DFT results

[HSE06] tin diselenide in #227, fixed SnS₂ cell: theoretical direct band gap = 0.887 eV [observed: unstrained SnSe2 (CdI2 type, P-3m1): smallest direct gap = 1.62 eV (single crystal, 300 K, forbidden direct transitions, optical absorption edge)]
[RPA@r2SCAN] PdPt₂CoGe₂ in #187 (remark: doubtful: it includes the strain energy of another functional's geometry): formation enthalpy = -0.18 eV atom⁻¹
[LDA] LiO2 in Pa-3, at 2.5 GPa: electronic density of states near the Fermi level (within about 0.4 eV) = 1.130 states/eV per atom
[PBEsol] CaCu5-type YCo₅, -2% [11-20] uniaxial strain: V/N = 13.0 Å^3/atom [observed: unstrained YCo5 (P6/mmm): volume = 14.06 Å³/atom (diffraction)]
[r2SCAN] Sc₂LiCu₂ in #139, fixed Sc₂PtCu₂ cell: C33 = 134.1 GPa, C44 = 38.29 GPa, Poisson's ratio (Hill) = 0.329, longitudinal wave speed cL in a polycrystal = 5.288 km/s, isotropic aggregate VS = 2.668 km/s, elastic Debye temperature θD = 353.4 K
[PBEsol] UV₂ in #227, +3% [001] uniaxial strain: lowest optical phonon frequency at Γ (imaginary shown as negative) = 86.36 cm-1
[PBEsol] Ba₂BiVN₄ in #99: electronic density of states near the Fermi level (within about 0.2 eV) = 0.160 states/eV per atom
[r2SCAN+rVV10] Zr4NiPd3P4 in Fmm2: formation enthalpy = -0.64 eV atom⁻¹